{"compound": "Ta3WO8", "space_group": "Cmmm, #65", "system": "under biaxial strain of +1% in the (001) plane", "method": "DFT (PBE)", "lattice constant a [Å]": 7.120, "lattice constant b [Å]": 7.155, "lattice constant c [Å]": 5.646, "density [g/cm³]": 9.868, "mean distance to the nearest neighbour [Å]": 2.031, "shortest distance from Ta to its first shell of neighbours [Å]": 2.038}
{"compound": "ScTlK2Br6", "space_group": "Fm-3m, #225", "system": "4 GPa", "method": "DFT (PBEsol)", "lattice constant a [Å]": 10.85, "density [g/cm³]": 4.197, "mean distance to the nearest neighbour [Å]": 2.838, "shortest distance from K to its first shell of neighbours [Å]": 3.840, "longest distance from K to its first shell of neighbours [Å]": 3.840, "change in volume [%]": -13.57}
{"compound": "NiCuDySb2", "space_group": "P4/nmm, #129", "method": "DFT (PBE)", "lattice constant a [Å]": 4.349, "lattice constant c [Å]": 10.68}
{"compound": "Ruddlesden–Popper Ti2Sr3O7", "space_group": "I4/mmm, #139", "method": "DFT (PBE)", "lattice constant a [Å]": 3.935, "lattice constant c [Å]": 20.47, "density [g/cm³]": 4.931, "mean distance to the nearest neighbour [Å]": 2.126, "shortest distance from O to its first shell of neighbours [Å]": 1.965, "longest distance from O to its first shell of neighbours [Å]": 2.002, "experiment": "a = 3.9 Å (Ruddlesden-Popper n=2)"}
{"compound": "ordered Ga0.5Al0.5Bi", "space_group": "P-4m2, #115", "system": "uniaxial strain ε = +1% along [001]", "method": "DFT (PBE)", "lattice constant a [Å]": 4.551, "lattice constant c [Å]": 6.485, "density [g/cm³]": 6.362, "mean distance to the nearest neighbour [Å]": 2.793, "shortest distance from Bi to its first shell of neighbours [Å]": 2.792, "longest distance from Bi to its first shell of neighbours [Å]": 2.796}
{"compound": "Ni4SiGe3", "space_group": "Pm", "system": "+2% uniaxial strain along [001]", "method": "DFT (PBEsol)", "lattice constant a [Å]": 5.271, "lattice constant b [Å]": 3.373, "lattice constant c [Å]": 5.807, "density [g/cm³]": 7.731, "mean distance to the nearest neighbour [Å]": 2.313, "shortest distance from Si to its first shell of neighbours [Å]": 2.264}
{"compound": "AlGa5P2As4", "space_group": "R3, #146", "system": "2 GPa", "method": "DFT (PBEsol)", "lattice constant a [Å]": 6.764, "lattice constant c [Å]": 19.33, "density [g/cm³]": 4.797, "mean distance to the nearest neighbour [Å]": 2.377, "shortest distance from Ga to its first shell of neighbours [Å]": 2.352, "longest distance from Ga to its first shell of neighbours [Å]": 2.442}
{"compound": "SnGaScMgN4", "space_group": "Pm, #6", "system": "under biaxial strain of +2.4% in the (100) plane", "method": "DFT (PBEsol)", "lattice constant a [Å]": 5.218, "lattice constant b [Å]": 3.450, "lattice constant c [Å]": 6.045, "density [g/cm³]": 4.787, "mean distance to the nearest neighbour [Å]": 2.027, "shortest distance from N to its first shell of neighbours [Å]": 1.938}
{"compound": "Zn2Pb4SeTe5", "space_group": "Pm, #6", "method": "DFT (PBE)", "lattice constant a [Å]": 7.774, "lattice constant b [Å]": 4.460, "lattice constant c [Å]": 12.33, "density [g/cm³]": 6.710, "mean distance to the nearest neighbour [Å]": 2.848, "β of the conventional cell [°]": 104.0}
{"compound": "Mg2HfGeO6", "space_group": "R3", "system": "+0.75% biaxial strain in the (0001) plane", "method": "DFT (PBE)", "lattice constant a [Å]": 5.235, "lattice constant c [Å]": 13.94, "density [g/cm³]": 5.960, "mean distance to the nearest neighbour [Å]": 1.988, "shortest distance from Hf to its first shell of neighbours [Å]": 2.047, "longest distance from Hf to its first shell of neighbours [Å]": 2.181}
{"compound": "ZrTiCrN3", "space_group": "Imm2, #44", "method": "DFT (PBE)", "lattice constant a [Å]": 3.074, "lattice constant b [Å]": 4.396, "lattice constant c [Å]": 9.160, "density [g/cm³]": 6.255, "mean distance to the nearest neighbour [Å]": 2.111, "shortest distance from Cr to its first shell of neighbours [Å]": 2.072}
{"compound": "NiCoZr2Si4", "space_group": "Pm, #6", "system": "under biaxial strain of +0.75% in the (001) plane", "method": "DFT (PBEsol)", "lattice constant a [Å]": 5.226, "lattice constant b [Å]": 3.719, "lattice constant c [Å]": 6.072, "density [g/cm³]": 5.806, "mean distance to the nearest neighbour [Å]": 2.392, "shortest distance from Ni to its first shell of neighbours [Å]": 2.288}
{"compound": "Ni10ZrBa", "space_group": "P6/mmm, #191", "system": "under biaxial strain of +1% in the (0001) plane", "method": "DFT (PBE)", "lattice constant a [Å]": 4.954, "lattice constant c [Å]": 7.967, "density [g/cm³]": 7.998, "mean distance to the nearest neighbour [Å]": 2.494, "shortest distance from Ni to its first shell of neighbours [Å]": 2.399, "longest distance from Ni to its first shell of neighbours [Å]": 2.860}
{"compound": "Al2Ti3Y3C2", "space_group": "P4mm, #99", "method": "DFT (PBE)", "lattice constant a [Å]": 4.535, "lattice constant c [Å]": 9.126, "density [g/cm³]": 4.319, "mean distance to the nearest neighbour [Å]": 2.361, "shortest distance from Y to its first shell of neighbours [Å]": 2.277, "longest distance from Y to its first shell of neighbours [Å]": 2.308}
{"compound": "AlGaB2N4", "space_group": "Amm2, #38", "system": "uniaxial strain ε = +1% along [100]", "method": "DFT (PBEsol)", "lattice constant a [Å]": 2.833, "lattice constant b [Å]": 5.605, "lattice constant c [Å]": 8.324, "density [g/cm³]": 4.381, "mean distance to the nearest neighbour [Å]": 1.695, "shortest distance from Ga to its first shell of neighbours [Å]": 1.885}
{"compound": "Zr5HfN6", "space_group": "P2/m, #10", "system": "under biaxial strain of +1.2% in the (001) plane", "method": "DFT (PBEsol)", "lattice constant a [Å]": 5.633, "lattice constant b [Å]": 3.250, "lattice constant c [Å]": 7.796, "density [g/cm³]": 8.360, "mean distance to the nearest neighbour [Å]": 2.267, "shortest distance from Zr to its first shell of neighbours [Å]": 2.272}
{"compound": "VTi2C3", "space_group": "Immm, #71", "system": "under biaxial strain of +1% in the (100) plane", "method": "DFT (PBEsol)", "lattice constant a [Å]": 2.974, "lattice constant b [Å]": 4.274, "lattice constant c [Å]": 9.077, "density [g/cm³]": 5.259, "mean distance to the nearest neighbour [Å]": 2.110, "shortest distance from Ti to its first shell of neighbours [Å]": 2.125}
{"compound": "C49 titanium disilicide", "space_group": "Cmcm, #63", "method": "DFT (PBE)", "lattice constant a [Å]": 3.547, "lattice constant b [Å]": 13.56, "lattice constant c [Å]": 3.578, "density [g/cm³]": 4.017, "mean distance to the nearest neighbour [Å]": 2.503, "shortest distance from Si to its first shell of neighbours [Å]": 2.402, "experiment": "density = 3.9 g/cm³ (C49); TiSi2 (Cmcm): a = 3.55, b = 13.49, c = 3.55 Å (film, X-ray diffraction, on the paper's own axes)"}
{"compound": "CdCa5O6", "space_group": "Cm, #8", "method": "DFT (PBEsol)", "lattice constant a [Å]": 11.66, "lattice constant b [Å]": 3.944, "lattice constant c [Å]": 8.286, "density [g/cm³]": 3.562, "mean distance to the nearest neighbour [Å]": 2.265, "β of the conventional cell [°]": 90.93}
{"compound": "K2NiF4-type barium orthoplumbate", "method": "DFT (PBE)", "lattice constant a [Å]": 4.388, "lattice constant c [Å]": 13.30, "density [g/cm³]": 7.082, "mean distance to the nearest neighbour [Å]": 2.290, "experiment": "a = 4.305, c = 13.273 Å, density = 7.34 g/cm³ (tetragonal)"}
{"compound": "ordered Sc0.5Al0.5N", "space_group": "C2/m, #12", "system": "under biaxial strain of -1.6% in the (010) plane", "method": "DFT (PBEsol)", "lattice constant a [Å]": 9.865, "lattice constant b [Å]": 3.044, "lattice constant c [Å]": 5.174, "density [g/cm³]": 4.332, "mean distance to the nearest neighbour [Å]": 2.079, "shortest distance from N to its first shell of neighbours [Å]": 2.050}
{"compound": "Ni2RuCoGe4", "space_group": "Pm, #6", "system": "uniaxial strain ε = +2.4% along [010]", "method": "DFT (PBEsol)", "lattice constant a [Å]": 5.497, "lattice constant b [Å]": 3.250, "lattice constant c [Å]": 6.037, "density [g/cm³]": 8.744, "mean distance to the nearest neighbour [Å]": 2.357, "shortest distance from Co to its first shell of neighbours [Å]": 2.365}
{"compound": "Sn2RbCsCl6", "space_group": "P4/mmm, #123", "method": "DFT (PBEsol)", "lattice constant a [Å]": 5.495, "lattice constant c [Å]": 11.00, "density [g/cm³]": 3.342, "mean distance to the nearest neighbour [Å]": 2.970, "shortest distance from Rb to its first shell of neighbours [Å]": 3.853, "longest distance from Rb to its first shell of neighbours [Å]": 3.885}
{"compound": "Ba3PtVO6", "space_group": "R-3c", "method": "PBE+U", "lattice constant a [Å]": 10.16, "lattice constant c [Å]": 11.72}
{"compound": "NbPI", "space_group": "P-6m2, #187", "method": "rev-vdW-DF2", "lattice constant a [Å]": 3.720, "lattice constant c [Å]": 12.64, "density [g/cm³]": 5.500, "mean distance to the nearest neighbour [Å]": 2.654, "shortest distance from I to its first shell of neighbours [Å]": 2.887, "longest distance from I to its first shell of neighbours [Å]": 2.887}
{"compound": "Nb5ZrCN5", "space_group": "P3m1, #156", "system": "uniaxial strain ε = +1% along [11-20]", "method": "r2SCAN meta-GGA", "lattice constant a [Å]": 3.021, "lattice constant c [Å]": 16.64, "density [g/cm³]": 8.003, "mean distance to the nearest neighbour [Å]": 2.201, "shortest distance from Nb to its first shell of neighbours [Å]": 2.159, "longest distance from Nb to its first shell of neighbours [Å]": 2.290}
{"compound": "Ni6Co6Cr5Pr2", "space_group": "R-3m, #166", "method": "DFT (PBE)", "lattice constant a [Å]": 8.329, "lattice constant c [Å]": 12.40}
{"compound": "TiSi2TaC4", "space_group": "P3m1, #156", "method": "DFT (PBE)", "lattice constant a [Å]": 3.231, "lattice constant c [Å]": 10.81, "density [g/cm³]": 5.659, "mean distance to the nearest neighbour [Å]": 1.952, "shortest distance from Ti to its first shell of neighbours [Å]": 2.011, "longest distance from Ti to its first shell of neighbours [Å]": 2.106}
{"compound": "Ga2PAs", "space_group": "Pmn21", "system": "-2% biaxial strain in the (001) plane", "method": "r2SCAN meta-GGA", "lattice constant a [Å]": 3.854, "lattice constant b [Å]": 7.706, "lattice constant c [Å]": 5.642, "density [g/cm³]": 4.862, "mean distance to the nearest neighbour [Å]": 2.364, "shortest distance from Ga to its first shell of neighbours [Å]": 2.343}
{"compound": "AlGaO3", "space_group": "R3c, #161", "system": "under biaxial strain of -2% in the (0001) plane", "method": "DFT (PBE)", "lattice constant a [Å]": 4.841, "lattice constant c [Å]": 13.51, "density [g/cm³]": 5.259, "mean distance to the nearest neighbour [Å]": 1.881, "shortest distance from O to its first shell of neighbours [Å]": 1.872, "longest distance from O to its first shell of neighbours [Å]": 2.097}
{"compound": "Ru2LaP2", "space_group": "I4/mmm, #139", "method": "r2SCAN meta-GGA", "lattice constant a [Å]": 4.026, "lattice constant c [Å]": 10.96, "density [g/cm³]": 7.536, "mean distance to the nearest neighbour [Å]": 2.506, "shortest distance from Ru to its first shell of neighbours [Å]": 2.317, "longest distance from Ru to its first shell of neighbours [Å]": 2.317, "experiment": "a = 4.025, c = 10.662 Å (ThCr2Si2-type tetragonal, powder X-ray diffraction)"}
{"compound": "Cr2CuBa2P4", "space_group": "Ibam, #72", "method": "DFT (PBE)", "lattice constant a [Å]": 11.82, "lattice constant b [Å]": 11.90, "lattice constant c [Å]": 5.563}